| compound | space group | case | functional | remark | result | measured |
|---|---|---|---|---|---|---|
| moganite (silica) | - | uniaxial strain ε = -1% along [001] | r2SCAN | doubtful | directional harmonic mean hole mass ⟨1/mh*⟩⁻¹ 3.156 m_0 | - |
| AlB3N4 | Imm2 | - | PBE+D3(BJ) | - | formation energy from the elements -0.9 eV per atom | - |
| AlB2-type niobium diboride | P6/mmm, no. 191 | - | LDA | - | cell volume per atom 9 Å3/atom | - |
| HgAlInO2Se2 | C2, no. 5 | - | PBE | doubtful | directional harmonic mean hole mass ⟨1/mh*⟩⁻¹ 0.841 m_0 | - |
| Ge7Si5 | Cm, no. 8 | biaxially strained by -3.6% in the (001) plane | PBEsol | doubtful | strain energy 30.62 meV atom⁻¹ | - |
| TaWC2 | R-3m, no. 166 | uniaxial strain ε = +1.6% along [1-100] | PBEsol | - | mean transverse strain ε_trans -0.445 % | - |
| La2MnTiO6 | Fm-3m, no. 225 | - | PBE | doubtful: it includes the strain energy of another functional's geometry | formation energy from the elements -2.9 eV per atom | - |
| InI (indium(I) iodide) | Cmcm, no. 63 | uniaxial strain ε = -0.8% along [010] | r2SCAN | - | lattice constant a 4.891 angstrom; length of lattice vector b 12.78 angstrom; lattice constant c 4.820 angstrom; calculated density 5.328 g/cm^3; mean nearest-neighbour (NN) spacing 3.211 angstrom; minimum distance from I to its nearest neighbors 3.211 angstrom | InI (Cmcm): a = 4.75, b = 12.76, c = 4.91 Å (diffraction, on the paper's own axes); unstrained InI (orthorhombic, Cmcm): density = 5.39 g/cm³ (calculated from unit cell) |
| half-Heusler ScPdSb | F-43m | - | PET-OMAD-S (machine-learned potential) | - | Voigt–Reuss–Hill shear modulus 44.13 GPa; polycrystalline Young's modulus (Hill) 115.6 GPa; c11 145.9 GPa; c12 78.76 GPa; c44 52.99 GPa; Poisson's ratio (Hill) 0.310 | - |
| VOF3 (vanadium oxytrifluoride) | Pnc2, no. 30 | - | PBE+D3(BJ) | - | lattice constant a 4.879 angstrom; length of lattice vector b 4.922 angstrom; lattice constant c 11.49 angstrom; calculated density 2.985 g/cm^3; mean nearest-neighbour (NN) spacing 1.777 angstrom; minimum distance from V to any other atom 1.721 angstrom | VOF3 (phase not stated): density = 2.459 g/cm³ (293 K, pycnometry) |
| alpha-hafnium | - | - | PBEsol | - | lowest ω_opt(Γ) (< 0 if imaginary) 79.34 cm-1 | - |
| In4AlGaSe3S3 | Cm | -1% biaxial strain in the (001) plane | PBE+D3(BJ) | - | maximum first-shell bond length around selenium 2.696 angstrom; relative change in the (001) interplanar spacing 2.212 % | - |
| Cd2Sc2AlGaO8 | Pm | - | HSE06 | - | calculated band gap Eg 3.6 eV | - |
| ScInO3 | R32, no. 155 | biaxially strained by -4.5% in the (0001) plane | RPBE | - | calculated band gap Eg 3.0 eV | - |
| rock-salt indium nitride | - | uniaxial strain ε = -0.75% along [001] | LDA | doubtful: the result may owe much to the strain of another method's geometry | density of states within about 0.2 eV of the Fermi energy 0.033 states/eV per atom | - |
| CsCrP2Se7 | C2, no. 5 | - | PBE | - | cell volume per atom 32 Å3/atom | - |
| Y4Pd4AlBi | P4/m | +3% uniaxial strain along [100], other dimensions held | PBE | - | density of states within about 0.2 eV of the Fermi energy 0.593 states/eV per atom; stress along the uniaxial loading direction (positive for tension) 3.329 GPa | - |
| AgCoO2 (silver cobalt oxide) | R-3m, no. 166 | - | r2SCAN | doubtful: the cell is unstable against strain in DFT | c11 334.6 GPa; c12 124.1 GPa; c13 104.2 GPa; c33 228.9 GPa; c44 -17.90 GPa | - |
| ordered CoGe0.4Si0.6 | P4/mmm, no. 123 | - | PBE | - | density of states within about 0.2 eV of the Fermi energy 0.614 states/eV per atom; spin polarisation near the Fermi level -24.89 %; highest spin magnetic moment among all atomic sites 0.588 μ_B | - |
| AlBN2 | P3m1 | - | PBEsol | without LO-TO splitting | maximum zone-center phonon frequency (no LO-TO splitting) 1020 cm-1 | - |
| NiWNb2Mo4 | P4/mmm, no. 123 | biaxially strained by +1.5% in the (001) plane | PBE | doubtful | strain energy 7.882 meV atom⁻¹ | - |
| NiO (nickel oxide) | - | 2D sheet | WC | - | density of states within about 0.4 eV of the Fermi energy 0.864 states/eV per atom; spin polarisation near the Fermi level -36.68 %; highest spin magnetic moment among all atomic sites 0.810 μ_B | - |
| clinoenstatite (magnesium metasilicate) | P2_1/c, no. 14 | - | PBEsol | - | average electron effective mass 0.42 m_0 | - |
| InBAsSb | Pm | - | PET-MAD-S 1.6 (machine-learned potential) | - | Debye temperature ΘD from the average sound velocity 272.1 K | - |
| Ge2SiC | P-6m2 | at 2 GPa | LDA | - | cell volume per atom 15 Å3/atom | - |
| MgCdSn2O6 | Pmn2_1, no. 31 | - | PBEsol | - | formation energy from the elements -1.8 eV per atom | - |
| MgEu | Pm-3m, no. 221 | uniaxial strain ε = -3% along [001] | r2SCAN | - | magnetic moment per atom 3.6 μB/atom | - |
| TaWS2Te2 | P-6m2, no. 187 | - | PBE+D3(BJ) | - | formation energy from the elements -0.6 eV per atom | - |
| D022 titanium trialuminide | - | under an applied pressure of 3 GPa | PBEsol | - | volume change -2.523 % | - |
| 14H-silicon carbide | P3m1, no. 156 | - | PBE | doubtful: the k-points may have missed a band edge, or a crossing of bands | average electron effective mass 0.47 m_0 | SiC (alpha, wurtzite, P63mc): electron mass = 0.6 m_e (300 K) |
| chalcopyrite copper gallium diselenide | - | (001) in-plane biaxial strain of +1.5%, no out-of-plane cell relaxation | MACE-MPA-0+D3(BJ) (machine-learned potential) | without LO-TO splitting | maximum zone-center phonon frequency (no LO-TO splitting) 227 cm-1 | unstrained CuGaSe2 (chalcopyrite, I-42d): highest zone-centre phonon = 273 cm⁻¹ (single crystal, E mode, Raman) |
| LiCuS2 | Pnnm, no. 58 | biaxially strained by -3% in the (010) plane | r2SCAN | - | calculated band gap Eg 0.6 eV | - |